Q: What does optB88-vdW give for a sheet of WMoSe4 (Pmma) (2 layers)?
A: The electron affinity (EA) is 4.08 eV.

Q: What does PBEsol+D3(BJ) give for BiSbI₆ (R3, No. 146)?
A: The electron band mass is 0.46 m₀.

Task: estimate the SevenNet-l3i5 (machine-learned potential) result for ordered Si₁.₅Ge₀.₅N₂O (P1, No. 1).
Answer: average volume per atom 12.6 Å³/atom

Q: What does PBEsol+D3 give for an I dopant on a Cl site in BaK₃Se₂Cl (P4/mmm, No. 123) (1 of 4 replaced) (remark: doubtful: it includes the strain energy of another functional's geometry)?
A: The substitution energy E_sub is 0.97 eV.

Task: estimate the GGA-PBEsol result for ordered Sn₀.₂₅Ge₀.₇₅Te (Pm3̄m, No. 221).
Answer: average volume per atom 27.1 Å³/atom

Task: estimate the GGA-PBE result for the (112̄0) In₄AuCo surface (R3̄m, No. 166) (6.8 Å thick).
Answer: mean nearest-neighbour (NN) spacing 2.667 Å, slab thickness between the outermost nuclei 5.000 Å and min. internuclear distance 2.622 Å

Q: What does r2SCAN+D3(BJ) give for CuBr₂ (C2/m, No. 12) (biaxially strained by -0.8% in the (001) plane)?
A: The DOS near EF (about ±0.4 eV) is 0.606 states/eV per atom.

Task: estimate the r2SCAN meta-GGA result for the (112̄0) Nb₃ZrC₄ surface (R3̄m, No. 166) (6.4 Å thick).
Answer: work function 3.74 eV

Task: estimate the GGA-PBEsol result for Cd₂AsCl (R3m, No. 160).
Answer: average volume per atom 28.8 Å³/atom

Q: What does GGA-PBEsol give for a (010) thin film of MnNb (around 11 Å thick, {110} surface in the parent cubic setting, substitutional Cr on the outermost Mn sites)?
A: The magnetic moment per atom is 0.12 μ_B/atom.

Q: What does vdW-DF-C09 give for the (1 1 0) MoGeSi surface (I4mm, No. 107) (11.5 Å thick)?
A: The calculated electronic band gap is 0.00 eV.

Q: What does PET-OMAD-S (machine-learned potential) give for alpha-cristobalite SiO₂?
A: The average volume per atom is 14.9 Å³/atom.
Experiment gives SiO2 (P41212) a volume of 14.27 Å³/atom (296 K, diffraction).

Task: estimate the DFT-LDA result for ordered In₀.₅Al₀.₅As₀.₇₅Sb₀.₂₅ (Pmm2, No. 25) (remark: doubtful).
Answer: orientationally averaged effective hole mass (harmonic average) 0.098 m₀

Q: What does GGA-PBEsol give for a neutral Pb vacancy (8-fold site) in antiferroelectric orthorhombic HfPbO₃ (supercell of 40 atoms) (remark: doubtful: the moment doesn't fit the electron count, so bands are partly filled on this k-mesh)?
A: The net spin magnetic moment per cell is 0.651 μB and the largest atomic spin magnetic moment is 0.061 μB.

Task: estimate the r2SCAN+D4 result for the (100) surface of SrAl4 (I4/mmm) (8.8 Å film) (remark: doubtful: it includes the strain energy of another functional's geometry).
Answer: surface formation energy 0.95 J m-2

Q: What does HSE06 hybrid DFT give for a neutral Br vacancy in ordered Na₃OBr₀.₅Cl₀.₅ (Fm3̄m, No. 225) (supercell of 40 atoms)?
A: The calculated widest DOS gap near the Fermi level EF is 1.992 eV, the calculated ε(lowest unoccupied) − ε(highest occupied) is 0.475 eV, the net spin magnetic moment per cell is 1 μB and the largest atomic spin magnetic moment is 0.007 μB.

Task: estimate the GGA-PBEsol result for beta-tin Si.
Answer: average volume per atom 15.0 Å³/atom
Experiment gives Si (Fd-3m) a volume of 20.02 Å³/atom (298 K, diffraction).

Q: What does LAK give for Ni₅Fe₃ (Amm2, No. 38) (remark: doubtful: it includes the strain energy of another functional's geometry)?
A: The formation energy is 0.04 eV per atom.

Task: estimate the GGA-PBEsol result for the (1 0 0) CuSbS₂ surface (Pmn2₁, No. 31) (7.7 Å thick).
Answer: work function 4.55 eV
Experiment gives CuSbS2 (Pnma) a work function of 4.82 eV (surface cleaned in vacuo, no thermal treatment, Sb- and S-rich surface, XPS).

Q: What does GGA-PBE give for a neutral F vacancy in AgPdRb₂F₆ (I4/mmm, No. 139) (supercell of 30 atoms)?
A: The DOS near EF (about ±0.4 eV) is 0.223 states/eV per atom.

Task: estimate the CHGNet 0.3.0 (machine-learned potential) result for ordered In₀.₅Ga₀.₂₅Al₀.₂₅N (P3m1, No. 156).
Answer: average volume per atom 13.5 Å³/atom

Q: What does GGA-PBE give for the (010) surface of Pb2ZrTiO6 (Amm2) (16.1 Å film)?
A: The electron affinity (EA) is 2.82 eV.

Q: What does GGA-PBE give for neutral interstitial F in 2H delafossite AlCuO₂ (32-atom cell, μi = μi(pure element))?
A: The energy of formation is -0.92 eV.

Q: What does DFT-LDA give for the (0 1 0) Ta₃CN₂ surface (Amm2, No. 38) (13.7 Å thick)?
A: The DOS near EF (about ±0.2 eV) is 0.380 states/eV per atom.

Task: estimate the PET-MAD-S 1.6 (machine-learned potential) result for PtTiSi₂ (Pmn2₁, No. 31).
Answer: bulk modulus B 157 GPa

Q: What does GGA-PBE give for Mo2AsP (Pmc21)?
A: The average volume per atom is 15.6 Å³/atom.

Task: estimate the WC result for the (1 1 0) chalcopyrite InAgTe₂ surface (4.5 Å thick).
Answer: electron affinity (EA) 3.84 eV

Task: estimate the GGA-PBEsol result for CoNiSi4 (R-3m).
Answer: formation energy -0.56 eV per atom

Task: estimate the RPBE result for the (0 1 0) FeCo surface (Cmmm, No. 65) (16.1 Å thick).
Answer: magnetic moment per atom 2.25 μ_B/atom

Q: What does PET-MAD-S 1.6 (machine-learned potential) give for face-centered cubic Ir?
A: The average volume per atom is 14.3 Å³/atom.
In experiments on Ir (Fm-3m), the volume is 14.15 Å³/atom (diffraction).

Task: estimate the HSE06@PBE result for the (1 1 0) zinc blende AlAs surface (14.2 Å thick).
Answer: electron affinity (EA) 4.21 eV
In the lab, AlAs (zincblende, F-43m) shows an electron affinity of 3.5 eV (298 K).

Task: estimate the MACE-MPA-0 (machine-learned potential) result for AlGaInSb₃ (Cm, No. 8).
Answer: average volume per atom 31.8 Å³/atom